Calculated properties

formula & space group & case & theory & remark & net magnetic moment [μB/atom] & lab value \\
\hline
Cu3Au-type MnZn$_{3}$ & - & - & r2SCAN & not the ground state & 0.8 & - \\
O6 Ru1 Sn1 Sr2 & I4/m, no. 87 & -1.6% uniaxial strain along [001] & PBEsol & - & 0.2 & - \\
Co (cobalt metal) & Fm$\bar{3}$m, no. 225 & spins ferromagnetic & PBEsol & - & 1.7 & Co (fcc, Fm-3m): saturation moment per atom 1.7 μB (approximate value) \\
NaCuNiO2 & Pnma & - & PBE+U & - & 0.4 & - \\
Ni (nickel) & Fd$\bar{3}$m, no. 227 & - & PBE+rVV10L & - & 0.5 & Ni (Fm-3m): saturation moment per atom 0.6 μB (bulk value) \\
NiTiCl6 & R3 & - & rev-vdW-DF2 & - & 0.2 & - \\
Fe2 Mn1 Ni1 & Pmmm, no. 47 & - & PBE & doubtful & 0.6 & - \\
Ni7 Ru1 & Im$\bar{3}$m, no. 229 & on the lattice of Fe7Ru & LDA & - & 0.0 & - \\
Co2 Mn3 Pt1 Sb3 & P3m1, no. 156 & - & LDA & - & 1.1 & - \\
L10 PtFe & P4/mmm, no. 123 & - & r2SCAN & - & 1.8 & net moment 1.7 μB/atom \\
VTe$_{2}$ (vanadium(IV) telluride) & - & sheet, +2.25% uniaxial strain in its plane, at right angles to a shortest lattice vector, other dimensions held & PBE & - & 0.3 & - \\
Ni2In-type MnNiGe & - & -3% biaxial strain in the (0001) plane & PBE & - & 0.9 & - \\
GdLaPd4 & F-43m & -2% biaxial strain in the (001) plane & PBEsol & - & 1.2 & - \\
L21 Co$_{2}$FeAl & - & - & PBE & - & 1.2 & saturation moment per atom 1.175 μB (polycrystal, 10 K, M-H loop) \\
Au1 Mn1 & Pm$\bar{3}$m, no. 221 & - & r2SCAN & not the ground state & 2.2 & - \\
FeSe (ferrous selenide) & Fm$\bar{3}$m, no. 225 & at 3 GPa & PBEsol & - & 1.4 & - \\
Al5 Co1 Ni3 Ru1 & Amm2, no. 38 & +3% uniaxial strain along [010] & LDA & - & 0.0 & - \\
Hf1 O6 Ru1 Sr2 & C2/m, no. 12 & - & LDA & - & 0.2 & - \\
Co4 Nb1 Ti1 & Pmma, no. 51 & +0.8% biaxial strain in the (010) plane & PBEsol & doubtful & 0.3 & - \\
NiPS$_{3}$ (nickel thiophosphate) & C2/m, no. 12 & - & HSE06 & - & 0.0 & - \\
Bi2 O6 Pb1 Ru1 & R32, no. 155 & at 6 GPa & r2SCAN & - & 0.2 & - \\
Co2 Rh1 & P$\bar{3}$m1, no. 164 & - & PBE & - & 1.4 & - \\
V2AlO4 & I41/amd & -1.5% biaxial strain in the (001) plane & LDA & - & 0.0 & - \\
Co3 Mn3 Pt2 & P4mm, no. 99 & -1% biaxial strain in the (001) plane & PBEsol & not the ground state & 2.0 & - \\
F5 Na1 V1 & Pnma, no. 62 & - & r2SCAN & - & 0.1 & - \\
VS$_{2}$ (vanadium(IV) sulfide) & P$\bar{3}$m1, no. 164 & on the lattice of HfS2 & PBEsol & - & 0.3 & - \\
SrZnVO4 & I4mm & - & r2SCAN & - & 0.1 & - \\
La1 O6 Ru2 Sb1 & R32, no. 155 & - & SCAN & doubtful: the run may have ended in a false, metastable or unconverged electronic or spin state & 0.0 & - \\
Bi3 Eu1 & P4/mmm, no. 123 & on the lattice of EuSn3 & optB88-vdW+U & - & 0.0 & - \\
Cr3 Li1 O8 & Pnnm, no. 58 & spins ferromagnetic & r2SCAN & - & 0.2 & - \\
Li2 Mg1 Mn3 O8 & R$\bar{3}$m, no. 166 & -1.6% biaxial strain in the (0001) plane & PBE & - & 0.6 & Li2 Mg1 Mn3 O8 (P4332): net moment 0.643 μB/atom (roughly, at 1.8 K, by magnetisation measurements, on a polycrystal) \\
MnWO4 & P2/c & - & r²SCAN+rVV10 & - & 0.8 & - \\